Simulation summary

## L21 ScPd2Al
DFT-r2SCAN results
atomic volume: 15.9 A^3/atom

## In6MoO12 (R-3)
DFT-r2SCAN results
atomic volume: 12.2 A^3/atom

## Sc3Zr4Tc16Al (P3m1)
DFT-PBEsol results
atomic volume: 16.4 A^3/atom

## PtSnO4 (P2/m)
DFT-r2SCAN results
atomic volume: 12.8 A^3/atom

## Sc3TaN4 (Cmmm)
DFT-r2SCAN results
atomic volume: 11.0 A^3/atom

## NbCo (Pm-3m)
DFT-r2SCAN results
atomic volume: 14.6 A^3/atom

## GeSe (Pmc21)
optB86b-vdW results
atomic volume: 23.8 A^3/atom
experiment: GeSe (Pnma): volume 22.91 Å³/atom (diffraction)

## Sc2GeSiO2 (P-4m2)
DFT-r2SCAN results
atomic volume: 15.3 A^3/atom

## ScGa2Ge (P4/mmm)
DFT-r2SCAN results
atomic volume: 17.4 A^3/atom

## K3Ba2N (P-3m1)
DFT-r2SCAN results
atomic volume: 50.2 A^3/atom

## LiIn5P4Te2 (R3m)
DFT-r2SCAN results
atomic volume: 27.9 A^3/atom

## V4P3N (P63/mmc)
DFT-r2SCAN results
atomic volume: 12.0 A^3/atom

## Zr2TiS3Cl3 (P2/c)
r2SCAN+rVV10 results
atomic volume: 21.8 A^3/atom

## MgTiRuSn (F-43m)
DFT-r2SCAN results
atomic volume: 16.5 A^3/atom

## Dy6WO12 (P21/c)
DFT-r2SCAN results
atomic volume: 13.6 A^3/atom

## PtSe2 (R-3m)
r2SCAN+D4 results
atomic volume: 25.3 A^3/atom
experiment: PtSe2 (P-3m1): volume 20.18 Å³/atom (diffraction)

## HfZrBr8 (P2)
r2SCAN+rVV10 results
atomic volume: 31.9 A^3/atom

## Sn3AsTe2 (P-3m1)
DFT-PBEsol results
atomic volume: 28.0 A^3/atom

## LiMo3N4 (Pbcm)
DFT-r2SCAN results
atomic volume: 9.7 A^3/atom

## BeB2S4 (I-4)
DFT-PBEsol results
atomic volume: 13.8 A^3/atom

## Rb6K6WO6 (R-3)
DFT-r2SCAN results
atomic volume: 41.1 A^3/atom

## Fe2CoIr (Fm-3m)
DFT-r2SCAN results
atomic volume: 12.7 A^3/atom

## inverse perovskite Ba3SiO
r2SCAN+rVV10 results
atomic volume: 30.4 A^3/atom

## Sr2RuC18H18Br6 (P-1)
r2SCAN+rVV10 results
atomic volume: 12.1 A^3/atom

## AgGa3Sb2Te2 (P-4m2)
r2SCAN+rVV10 results
atomic volume: 29.4 A^3/atom

## ZrMo6O20 (P-1)
rev-vdW-DF2 results
atomic volume: 14.4 A^3/atom

## GeS (R3m)
r2SCAN+D4 results
atomic volume: 20.8 A^3/atom
experiment: GeS (Pnma): volume 20.48 Å³/atom (diffraction)

## Sr6Mg23Cd (Fm-3m)
DFT-r2SCAN results
atomic volume: 28.1 A^3/atom

## RuOs3Si4 (Im-3m)
DFT-r2SCAN results
atomic volume: 12.6 A^3/atom

## Ca2SnSiO4I2 (P-1)
r2SCAN+rVV10 results
atomic volume: 20.3 A^3/atom

## Hf2RhIr (Cmcm)
DFT (LDA) results
atomic volume: 17.1 A^3/atom

## ThN2 (Pbca), no spin
DFT-r2SCAN results
atomic volume: 13.6 A^3/atom